Relaxed structures from a DFT study of interstitial Mn in HfSiO4 (I41/amd)

They can include metastable forms and reference structures, such as a clean host or a free molecule. Learned potentials proposed many of the starting structures, and made any amorphous part.

A periodic cell (Hf42MnO168Si42, charge +3, atomic moments summing to 3.8 μB), relaxed in r2SCAN with forces of up to 0.14 eV/Å left:
253
Lattice="-13.1625 0 5.9708 -6.5812 -13.1625 0 3.2906 3.2906 14.927" pbc="T T T"
O -4.509 -8.236 0.343
Si -3.292 -4.916 0.744
O -6.715 -10.268 1.11
O -6.742 -12.738 1.206
O -9.846 -12.732 1.828
O -3.29 -6.13 1.827
O -3.298 -3.704 1.83
Si -6.746 -11.39 2.232
Si -6.588 -4.917 2.252
Hf -3.347 -1.644 2.259
O -5.366 -8.249 2.644
O -1.215 -1.687 2.63
O -7.798 -8.23 2.662
O -5.389 -1.634 2.667
O -11.948 -11.528 3.314
O -7.803 -4.923 3.334
O -5.369 -4.932 3.328
O -7.797 -11.447 3.406
Hf -9.909 -11.506 3.74
Si -6.576 -8.24 3.736
Hf -9.878 -4.936 3.743
Hf -3.295 -4.92 3.742
Si -6.609 -1.649 3.74
O -9.883 -9.45 4.148
O -9.878 -7.011 4.149
O -3.302 -7 4.14
O -3.294 -2.848 4.142
O -3.277 -0.42 4.145
O -9.945 -2.837 4.202
O -13.152 -9.461 4.808
O -6.533 -9.49 4.787
O -13.166 -7.035 4.807
O -6.582 -7.031 4.821
O -6.586 -2.861 4.824
O -6.605 -0.432 4.822
O -0.012 -0.387 4.781
Hf -13.133 -11.52 5.21
Si -9.874 -8.231 5.226
Hf -13.169 -4.998 5.198
Hf -6.582 -4.945 5.228
Si -9.867 -1.598 5.238
Si -3.271 -1.637 5.228
Hf -6.646 -11.518 5.336
O -11.093 -11.53 5.64
O -15.209 -11.435 5.56
O -11.103 -4.958 5.648
O -8.662 -4.946 5.644
O -4.509 -4.931 5.639
O -2.077 -4.925 5.633
O -8.678 -11.523 5.67
O -17.712 -11.585 5.865
O -8.65 -8.25 6.298
O -15.24 -8.226 6.298
O -11.089 -8.237 6.307
O -4.52 -8.21 6.31
O -8.674 -1.693 6.343
O -4.492 -1.637 6.299
O -2.051 -1.641 6.298
O -11.12 -1.435 6.346
Si -9.895 -11.531 6.743
Si -16.308 -11.363 6.69
Hf -13.162 -8.248 6.72
Hf -6.583 -8.211 6.731
Si -9.879 -4.988 6.712
Si -3.29 -4.932 6.719
Hf -13.35 -1.814 6.657
Hf -6.532 -1.658 6.707
O -13.17 -10.32 7.134
O -6.594 -10.309 7.144
O -13.168 -6.179 7.124
O -6.59 -6.15 7.132
O -13.151 -3.759 7.134
O -6.58 -3.719 7.134
O -6.601 0.415 7.136
O -0.004 0.433 7.144
Mn -11.504 0.184 7.494
O -9.697 0.448 7.734
O -16.326 -10.261 7.839
O -9.89 -10.313 7.808
O -9.87 -6.181 7.806
O -3.295 -6.149 7.797
O -9.897 -3.757 7.792
O -3.288 -3.714 7.797
O -3.301 0.415 7.808
Si -13.141 -11.531 8.216
Hf -9.877 -8.255 8.213
Hf -16.448 -8.169 8.212
Hf -3.297 -8.219 8.209
Si -13.162 -4.985 8.22
Si -6.583 -4.936 8.216
Hf -3.259 -1.651 8.223
Si -0.007 1.643 8.239
Hf -9.692 -1.822 8.289
O -14.384 -8.223 8.627
O -11.951 -8.241 8.623
O -7.801 -8.231 8.622
O -5.37 -8.222 8.627
O -7.729 -1.675 8.645
O -11.928 -1.556 8.609
O -5.326 -1.644 8.62
O -1.196 -1.647 8.62
O -18.439 -11.665 8.92
O -14.361 -11.533 9.306
O -11.938 -11.527 9.298
O -11.94 -4.953 9.286
O -14.38 -4.942 9.288
O -7.809 -4.926 9.288
O -5.368 -4.94 9.294
O -1.225 1.641 9.304
O 1.209 1.649 9.305
Si -13.166 -8.233 9.705
Si -6.587 -8.227 9.705
Hf -9.871 -5.001 9.732
Hf -3.289 -4.932 9.7
Si -13.176 -1.628 9.703
Si -6.505 -1.649 9.73
Si 0.017 -1.643 9.705
Hf -3.29 1.632 9.719
Hf -16.352 -11.457 9.767
O -9.877 -9.459 10.119
O -16.472 -9.431 10.132
O -9.879 -7.034 10.12
O -3.272 -7.006 10.121
O -9.834 -2.874 10.126
O -3.283 -2.861 10.119
O -9.842 -0.437 10.07
O -3.279 -0.433 10.125
O -13.175 -9.451 10.782
O -6.588 -9.441 10.788
O -13.164 -7.012 10.78
O -6.594 -7.01 10.786
O -6.55 -2.864 10.796
O -13.132 -2.849 10.762
O -6.555 -0.424 10.788
O 0.01 -0.428 10.785
Si -16.467 -8.203 11.206
Si -9.886 -8.25 11.2
Si -3.276 -8.224 11.189
Hf -13.165 -4.943 11.196
Hf -6.575 -4.936 11.204
Si -9.858 -1.628 11.198
Si -3.283 -1.648 11.204
Hf -6.554 1.646 11.222
Hf -0.01 1.645 11.204
O -17.685 -11.522 11.54
O -15.256 -11.506 11.611
O -8.657 -4.954 11.607
O -11.084 -4.94 11.601
O -4.505 -4.925 11.608
O -2.069 -4.919 11.603
O -4.509 1.642 11.613
O -2.08 1.646 11.618
O 2.063 1.653 11.62
O -15.247 -8.216 12.273
O -11.102 -8.235 12.274
O -8.67 -8.231 12.277
O -4.505 -8.214 12.268
O -11.088 -1.627 12.25
O -8.646 -1.626 12.272
O -4.501 -1.643 12.285
O -2.07 -1.647 12.284
Si -16.494 -11.513 12.682
Hf -13.173 -8.225 12.684
Hf -6.618 -8.223 12.673
Si -9.872 -4.935 12.69
Si -3.285 -4.908 12.677
Hf -13.147 -1.663 12.697
Hf -6.572 -1.645 12.706
Hf -0.005 -1.648 12.685
Si -3.296 1.649 12.696
O -13.174 -10.301 13.103
O -6.61 -10.295 13.105
O -6.575 -6.155 13.107
O -13.166 -6.149 13.092
O -13.158 -3.72 13.09
O -6.59 -3.718 13.104
O -6.592 0.435 13.104
O -0.036 0.428 13.101
O -3.281 -6.136 13.749
O -16.499 -10.296 13.754
O -9.891 -10.298 13.77
O -9.878 -6.149 13.768
O -9.87 -3.71 13.758
O -3.287 -3.707 13.775
O -9.909 0.433 13.755
O -3.302 0.435 13.776
Hf -3.373 -8.168 14.099
Hf -9.885 -8.224 14.175
Si -13.162 -4.936 14.176
Si -6.585 -4.933 14.183
Hf -9.862 -1.643 14.182
Hf -3.291 -1.626 14.185
Si -6.604 1.648 14.186
Si -0.08 1.646 14.166
O -14.39 -8.228 14.581
O -11.95 -8.224 14.587
O -7.809 -8.228 14.592
O -5.38 -8.238 14.58
O -11.937 -1.645 14.585
O -7.796 -1.634 14.603
O -5.366 -1.635 14.606
O -1.217 -1.641 14.597
O -14.378 -4.931 15.256
O -11.948 -4.933 15.257
O -7.798 -4.937 15.265
O -5.366 -4.919 15.261
O -7.82 1.647 15.266
O -5.394 1.648 15.273
O 1.143 1.621 15.25
O -1.26 1.657 15.274
Si -13.172 -8.225 15.65
Si -6.6 -8.226 15.669
Hf -9.874 -4.934 15.667
Hf -3.302 -4.878 15.668
Si -6.583 -1.635 15.686
Hf -9.887 1.648 15.675
Hf -3.329 1.65 15.673
O -16.442 -9.443 16.091
O -9.874 -9.447 16.08
O -9.862 -7.009 16.077
O -9.871 -2.86 16.083
O -3.294 -2.844 16.099
O -9.871 -0.422 16.09
O -3.296 -0.415 16.098
O -13.176 -9.435 16.746
O -13.169 -7.016 16.744
O -6.568 -7.016 16.756
O -13.154 -2.859 16.753
O -6.582 -2.852 16.767
O -6.589 -0.423 16.779
Si -9.864 -8.227 17.144
Hf -13.167 -4.92 17.152
Hf -6.587 -4.926 17.164
Si -9.873 -1.645 17.162
Hf -6.604 1.642 17.167
O -11.098 -4.957 17.581
O -8.658 -4.944 17.576
O -4.539 1.64 17.596
O -8.662 1.668 17.602
O -11.079 -8.229 18.217
O -11.086 -1.657 18.249
O -15.241 -8.229 18.286
O -8.663 -1.651 18.254
Hf -13.127 -8.212 18.58
Si -9.875 -4.958 18.65
Si -9.887 1.662 18.663
O -13.203 -6.177 19.091
O -13.164 -3.726 19.068
O -6.559 2.91 19.099
O -9.894 0.422 19.742
O -9.91 2.858 19.777
Si -13.171 -4.936 20.149
O -11.941 -1.631 20.569

A periodic cell (Hf42MnO168Si42, charge +1, atomic moments summing to 3.8 μB), relaxed in r2SCAN:
253
Lattice="-13.1625 0 5.9708 -6.5812 -13.1625 0 3.2906 3.2906 14.927" pbc="T T T"
O -4.508 -8.212 0.336
Si -3.292 -4.919 0.743
O -6.629 -10.241 1.139
O -6.864 -12.664 1.176
O -9.874 -12.722 1.823
O -3.288 -6.132 1.826
O -3.297 -3.706 1.825
Si -6.705 -11.408 2.244
Si -6.582 -4.916 2.245
Hf -3.321 -1.637 2.24
O -1.226 -1.683 2.646
O -7.799 -8.215 2.657
O -5.365 -8.21 2.651
O -5.376 -1.633 2.657
O -11.955 -11.515 3.315
O -7.798 -4.927 3.323
O -5.365 -4.926 3.323
O -7.835 -11.417 3.376
Hf -9.9 -11.506 3.743
Si -6.578 -8.218 3.734
Hf -9.872 -4.945 3.729
Hf -3.292 -4.921 3.736
Si -6.591 -1.641 3.736
O -9.886 -9.442 4.144
O -9.876 -7.012 4.146
O -3.293 -6.997 4.148
O -9.869 -2.869 4.138
O -3.293 -2.852 4.144
O -3.282 -0.42 4.142
O -13.15 -9.447 4.807
O -6.552 -9.448 4.802
O -13.163 -7.019 4.808
O -6.582 -7.008 4.819
O -6.577 -2.858 4.815
O -6.588 -0.425 4.816
O -0.011 -0.422 4.782
Hf -13.136 -11.513 5.212
Hf -6.596 -11.516 5.245
Si -9.875 -8.229 5.226
Hf -13.166 -4.964 5.214
Hf -6.579 -4.934 5.228
Si -9.852 -1.669 5.225
Si -3.279 -1.637 5.223
O -11.082 -11.519 5.642
O -15.201 -11.422 5.582
O -11.091 -4.945 5.64
O -8.655 -4.948 5.637
O -4.505 -4.931 5.639
O -2.073 -4.93 5.639
O -8.654 -11.523 5.657
O -17.662 -11.57 5.755
O -15.237 -8.222 6.3
O -11.089 -8.234 6.307
O -8.652 -8.24 6.298
O -4.51 -8.212 6.311
O -11.096 -1.705 6.293
O -8.643 -1.686 6.313
O -4.494 -1.637 6.301
O -2.061 -1.641 6.299
Si -9.869 -11.524 6.729
Si -16.331 -11.412 6.714
Hf -13.161 -8.237 6.718
Hf -6.582 -8.221 6.72
Si -9.87 -4.971 6.714
Si -3.288 -4.932 6.719
Hf -13.282 -1.752 6.684
Hf -6.548 -1.647 6.718
O -13.161 -10.306 7.133
O -6.575 -10.305 7.126
O -13.163 -6.179 7.131
O -6.582 -6.152 7.133
O -13.179 -3.769 7.117
O -6.572 -3.72 7.132
O -6.581 0.43 7.134
O 0.011 0.43 7.123
Mn -11.523 0.023 7.447
O -9.873 -10.307 7.803
O -16.407 -10.247 7.82
O -9.872 -6.181 7.795
O -3.29 -6.148 7.801
O -9.855 -3.769 7.811
O -3.283 -3.716 7.798
O -3.288 0.422 7.803
O -9.599 0.491 7.781
Si -13.145 -11.519 8.216
Hf -16.451 -8.18 8.218
Hf -9.874 -8.242 8.212
Hf -3.293 -8.219 8.214
Si -13.164 -4.97 8.215
Si -6.577 -4.936 8.213
Hf -9.753 -1.752 8.245
Hf -3.267 -1.647 8.213
Si 0.004 1.644 8.211
O -14.38 -8.224 8.628
O -11.946 -8.238 8.627
O -7.797 -8.231 8.621
O -5.364 -8.225 8.627
O -11.934 -1.697 8.634
O -7.731 -1.66 8.628
O -5.323 -1.643 8.627
O -1.199 -1.642 8.619
O -18.537 -11.571 9.173
O -14.349 -11.49 9.319
O -11.931 -11.522 9.292
O -14.379 -4.945 9.292
O -11.943 -4.947 9.287
O -7.793 -4.939 9.293
O -5.361 -4.936 9.292
O -1.213 1.643 9.287
O 1.218 1.647 9.29
Hf -16.396 -11.479 9.729
Si -13.162 -8.229 9.706
Si -6.583 -8.226 9.702
Hf -9.867 -4.965 9.712
Hf -3.288 -4.929 9.703
Si -13.178 -1.666 9.704
Si -6.526 -1.645 9.716
Si 0.014 -1.643 9.701
Hf -3.285 1.64 9.707
O -16.46 -9.429 10.13
O -9.873 -9.449 10.119
O -9.875 -7.02 10.117
O -3.279 -7.005 10.126
O -9.829 -2.873 10.13
O -3.276 -2.859 10.118
O -9.866 -0.431 10.087
O -3.273 -0.428 10.12
O -13.161 -9.441 10.791
O -6.583 -9.441 10.783
O -13.163 -7.011 10.785
O -6.584 -7.01 10.783
O -13.161 -2.868 10.789
O -6.554 -2.86 10.791
O -6.558 -0.424 10.785
O 0.012 -0.427 10.779
Hf -13.145 -11.511 11.207
Si -16.457 -8.208 11.205
Si -9.881 -8.234 11.197
Si -3.28 -8.223 11.2
Hf -13.162 -4.945 11.2
Hf -6.58 -4.934 11.197
Si -9.863 -1.635 11.191
Si -3.281 -1.643 11.198
Hf -0.004 1.648 11.193
O -17.668 -11.516 11.576
O -15.243 -11.51 11.609
O -11.086 -4.937 11.604
O -8.654 -4.945 11.609
O -4.506 -4.926 11.607
O -2.072 -4.922 11.605
O -4.506 1.647 11.609
O -2.076 1.651 11.609
O 2.07 1.667 11.612
O -15.24 -8.216 12.28
O -11.096 -8.226 12.277
O -8.666 -8.225 12.275
O -4.505 -8.221 12.277
O -11.086 -1.638 12.259
O -8.649 -1.624 12.271
O -4.499 -1.638 12.276
O -2.068 -1.642 12.279
Si -16.468 -11.512 12.686
Hf -13.167 -8.224 12.69
Hf -6.605 -8.217 12.678
Si -9.871 -4.933 12.687
Si -3.288 -4.916 12.681
Hf -13.154 -1.652 12.689
Hf -6.573 -1.642 12.692
Hf 0.001 -1.644 12.685
Si -3.292 1.652 12.689
O -13.17 -10.298 13.105
O -6.603 -10.292 13.098
O -13.163 -6.151 13.102
O -6.585 -6.144 13.097
O -13.156 -3.72 13.103
O -6.585 -3.713 13.1
O -6.588 0.433 13.103
O -0.024 0.434 13.092
O -16.47 -10.295 13.764
O -9.887 -10.293 13.765
O -9.878 -6.147 13.768
O -3.286 -6.137 13.756
O -9.871 -3.712 13.761
O -3.289 -3.705 13.767
O -9.886 0.434 13.762
O -3.299 0.437 13.767
Hf -9.884 -8.221 14.178
Hf -3.355 -8.185 14.156
Si -13.16 -4.936 14.183
Si -6.585 -4.929 14.179
Hf -9.865 -1.642 14.177
Hf -3.289 -1.627 14.18
Si -6.594 1.648 14.184
Si -0.054 1.649 14.168
O -14.384 -8.228 14.595
O -11.952 -8.226 14.598
O -7.818 -8.223 14.591
O -5.4 -8.191 14.565
O -11.935 -1.644 14.588
O -7.797 -1.642 14.593
O -5.364 -1.639 14.594
O -1.218 -1.634 14.594
O -14.376 -4.937 15.262
O -11.945 -4.937 15.263
O -7.799 -4.931 15.259
O -5.367 -4.922 15.258
O -7.81 1.648 15.264
O 1.149 1.637 15.256
O -5.381 1.651 15.266
O -1.257 1.655 15.257
Si -13.17 -8.228 15.674
Si -6.603 -8.217 15.667
Hf -9.872 -4.931 15.669
Hf -3.294 -4.885 15.667
Si -6.581 -1.642 15.672
Hf -9.878 1.649 15.677
Hf -3.313 1.654 15.674
O -16.443 -9.44 16.094
O -9.877 -9.44 16.08
O -9.873 -7.004 16.082
O -9.869 -2.858 16.081
O -3.291 -2.839 16.088
O -9.871 -0.423 16.088
O -3.296 -0.413 16.091
O -6.586 -7.003 16.749
O -13.156 -2.86 16.75
O -13.176 -9.441 16.762
O -13.171 -7.014 16.759
O -6.581 -2.857 16.754
O -6.586 -0.426 16.751
Si -9.877 -8.222 17.153
Hf -13.164 -4.93 17.163
Hf -6.584 -4.929 17.164
Si -9.871 -1.644 17.163
Hf -6.588 1.64 17.167
O -11.092 -4.944 17.581
O -8.657 -4.933 17.573
O -8.656 1.653 17.595
O -4.519 1.652 17.587
O -11.092 -8.231 18.227
O -11.088 -1.655 18.242
O -8.657 -1.646 18.247
O -15.242 -8.226 18.281
Hf -13.15 -8.226 18.639
Si -9.871 -4.942 18.653
Si -9.879 1.657 18.665
O -13.192 -6.159 19.082
O -13.163 -3.719 19.066
O -6.57 2.868 19.105
O -9.914 0.417 19.724
O -9.876 2.862 19.768
Si -13.167 -4.929 20.15
O -11.949 -1.642 20.559

A periodic cell (Hf42MnO168Si42, charge -1, atomic moments summing to 2 μB), relaxed in r2SCAN:
253
Lattice="-13.1625 0 5.9708 -6.5812 -13.1625 0 3.2906 3.2906 14.927" pbc="T T T"
O -4.504 -8.23 0.305
Si -3.286 -4.94 0.749
O -6.786 -12.738 1.133
O -6.625 -10.261 1.128
O -9.863 -12.731 1.817
O -3.289 -6.158 1.824
O -3.288 -3.721 1.828
Si -6.493 -11.467 2.218
Si -6.576 -4.929 2.239
Hf -3.288 -1.643 2.235
O -5.362 -8.232 2.65
O -7.794 -8.206 2.654
O -1.213 -1.679 2.654
O -5.362 -1.636 2.658
O -11.935 -11.519 3.321
O -7.755 -11.498 3.303
O -7.792 -4.929 3.319
O -5.36 -4.93 3.317
O -5.372 -11.374 3.446
Hf -9.85 -11.516 3.722
Si -6.577 -8.215 3.732
Hf -9.863 -4.927 3.737
Hf -3.286 -4.944 3.724
Si -6.578 -1.639 3.738
O -9.861 -9.441 4.14
O -3.29 -7.006 4.147
O -9.856 -2.854 4.148
O -3.288 -2.866 4.143
O -3.276 -0.432 4.136
O -9.871 -7.007 4.15
O -13.179 -9.447 4.812
O -6.604 -9.41 4.836
O -13.155 -7.014 4.81
O -6.569 -6.993 4.806
O -6.57 -2.86 4.811
O -6.586 -0.428 4.824
O 0.013 -0.435 4.807
Hf -13.245 -11.523 5.249
Hf -6.579 -11.501 5.22
Si -9.872 -8.229 5.223
Hf -13.159 -4.948 5.226
Hf -6.573 -4.93 5.224
Si -9.862 -1.635 5.237
Si -3.282 -1.647 5.218
O -11.116 -11.521 5.639
O -8.67 -11.518 5.622
O -11.081 -4.939 5.645
O -8.649 -4.948 5.637
O -4.501 -4.932 5.635
O -2.066 -4.934 5.636
O -15.344 -11.56 5.656
O -15.232 -8.211 6.303
O -11.092 -8.243 6.299
O -8.659 -8.225 6.306
O -4.502 -8.226 6.303
O -11.087 -1.735 6.309
O -8.637 -1.667 6.31
O -4.498 -1.642 6.299
O -2.065 -1.647 6.298
Si -16.694 -11.541 6.707
Si -9.891 -11.522 6.701
Hf -13.167 -8.241 6.717
Hf -6.583 -8.225 6.713
Si -9.861 -4.962 6.72
Si -3.284 -4.932 6.712
Hf -13.204 -1.703 6.687
Hf -6.57 -1.642 6.723
O -13.186 -10.308 7.133
O -6.589 -10.298 7.134
O -13.151 -6.18 7.135
O -6.581 -6.151 7.129
O -13.177 -3.764 7.118
O -6.569 -3.721 7.129
O -0.004 0.423 7.134
O -6.587 0.423 7.151
Mn -11.467 0.078 7.505
O -16.427 -10.3 7.808
O -9.868 -10.308 7.79
O -9.873 -6.185 7.792
O -3.286 -6.149 7.788
O -9.83 -3.773 7.822
O -3.281 -3.715 7.792
O -3.28 0.427 7.788
O -9.575 0.395 7.956
Si -13.161 -11.517 8.221
Hf -16.448 -8.271 8.203
Hf -9.871 -8.243 8.208
Hf -3.292 -8.229 8.197
Si -13.157 -4.963 8.211
Si -6.575 -4.936 8.208
Hf -3.269 -1.64 8.203
Si 0.002 1.643 8.206
Hf -9.777 -1.709 8.269
O -14.371 -8.228 8.627
O -11.94 -8.243 8.627
O -7.8 -8.226 8.623
O -5.369 -8.222 8.614
O -11.924 -1.707 8.648
O -7.725 -1.685 8.637
O -5.317 -1.643 8.633
O -1.202 -1.643 8.621
O -14.329 -11.479 9.348
O -11.923 -11.518 9.28
O -14.371 -4.951 9.292
O -11.939 -4.945 9.289
O -7.785 -4.946 9.296
O -5.356 -4.931 9.282
O -1.211 1.646 9.29
O 1.22 1.643 9.284
Hf -16.408 -11.517 9.714
Si -13.157 -8.231 9.706
Si -6.581 -8.224 9.698
Hf -9.863 -4.958 9.706
Hf -3.283 -4.931 9.692
Si -13.165 -1.66 9.708
Si -6.525 -1.651 9.719
Si 0.011 -1.637 9.704
Hf -3.282 1.643 9.697
O -16.424 -9.44 10.126
O -9.866 -9.45 10.119
O -9.87 -7.02 10.119
O -3.313 -7.006 10.092
O -3.269 -2.856 10.115
O -3.271 -0.424 10.116
O -9.833 -2.894 10.156
O -9.882 -0.447 10.178
O -13.146 -9.437 10.797
O -6.58 -9.441 10.777
O -13.155 -7.011 10.782
O -6.577 -7.008 10.779
O -13.161 -2.871 10.792
O -6.547 -2.864 10.797
O -6.553 -0.431 10.793
O 0.008 -0.42 10.779
Hf -13.149 -11.512 11.203
Si -16.446 -8.221 11.194
Si -9.87 -8.234 11.199
Si -3.314 -8.23 11.16
Hf -13.158 -4.94 11.199
Hf -6.575 -4.936 11.196
Si -9.863 -1.669 11.229
Si -3.276 -1.64 11.195
Hf 0.003 1.652 11.191
O -17.667 -11.531 11.644
O -15.222 -11.524 11.625
O -8.648 -4.952 11.616
O -11.083 -4.946 11.614
O -4.502 -4.907 11.588
O -2.067 -4.932 11.602
O -4.499 1.647 11.608
O -2.069 1.651 11.611
O 2.073 1.659 11.607
O -15.232 -8.218 12.277
O -11.086 -8.228 12.277
O -8.654 -8.227 12.278
O -4.516 -8.22 12.257
O -11.08 -1.682 12.303
O -8.641 -1.66 12.3
O -4.493 -1.639 12.275
O -2.063 -1.633 12.275
Hf -13.159 -8.227 12.692
Hf -6.585 -8.221 12.691
Si -9.865 -4.944 12.693
Si -3.291 -4.908 12.671
Hf -13.152 -1.643 12.69
Hf -6.567 -1.643 12.7
Hf 0.007 -1.635 12.688
Si -9.863 1.634 12.697
Si -3.286 1.651 12.689
O -13.154 -10.3 13.108
O -6.593 -10.295 13.098
O -13.158 -6.152 13.101
O -6.577 -6.143 13.098
O -13.158 -3.719 13.103
O -6.576 -3.714 13.106
O -6.572 0.429 13.11
O -0.011 0.437 13.094
O -3.355 -6.121 13.738
O -16.438 -10.306 13.769
O -9.875 -10.296 13.769
O -9.869 -6.158 13.773
O -9.859 -3.728 13.774
O -3.281 -3.697 13.756
O -9.855 0.42 13.781
O -3.29 0.435 13.768
Hf -3.285 -8.184 14.125
Hf -9.874 -8.227 14.19
Si -13.157 -4.935 14.18
Si -6.577 -4.931 14.183
Hf -9.859 -1.652 14.196
Hf -3.28 -1.634 14.183
Si -6.578 1.647 14.188
Si -0.027 1.65 14.176
O -14.381 -8.226 14.594
O -11.948 -8.223 14.59
O -7.804 -8.223 14.601
O -5.381 -8.204 14.561
O -11.933 -1.643 14.602
O -7.785 -1.643 14.607
O -5.355 -1.64 14.599
O -1.212 -1.63 14.597
O -14.375 -4.932 15.254
O -11.938 -4.929 15.255
O -7.793 -4.938 15.262
O -5.365 -4.914 15.263
O -7.795 1.646 15.262
O -5.362 1.646 15.266
O 1.178 1.635 15.257
O -1.24 1.651 15.257
Si -13.164 -8.227 15.674
Si -6.571 -8.221 15.667
Hf -9.864 -4.939 15.678
Hf -3.286 -4.93 15.66
Si -6.569 -1.638 15.683
Hf -9.869 1.643 15.669
Hf -3.298 1.655 15.681
O -16.488 -9.445 16.056
O -9.879 -9.437 16.094
O -9.875 -7.009 16.096
O -9.853 -2.861 16.088
O -3.282 -2.852 16.085
O -9.869 -0.43 16.096
O -3.288 -0.418 16.091
O -13.155 -9.446 16.742
O -13.157 -6.997 16.734
O -6.569 -7.005 16.747
O -13.157 -2.852 16.752
O -6.573 -2.855 16.761
O -6.573 -0.421 16.759
Si -9.865 -8.223 17.183
Hf -13.145 -4.924 17.16
Hf -6.569 -4.934 17.168
Si -9.863 -1.647 17.172
Hf -6.583 1.662 17.179
O -11.064 -4.907 17.559
O -8.642 -4.945 17.586
O -8.658 1.637 17.567
O -4.505 1.656 17.588
O -15.251 -8.25 18.172
O -11.082 -1.654 18.245
O -11.083 -8.22 18.264
O -8.648 -1.647 18.252
Hf -13.174 -8.178 18.663
Si -9.865 -4.941 18.658
Si -9.867 1.652 18.652
O -13.056 -6.076 18.999
O -13.165 -3.683 19.077
O -6.617 2.869 19.079
O -9.892 0.419 19.715
O -9.837 2.868 19.727
Si -13.146 -4.919 20.137
O -14.397 -7.805 20.321
O -11.943 -1.646 20.564
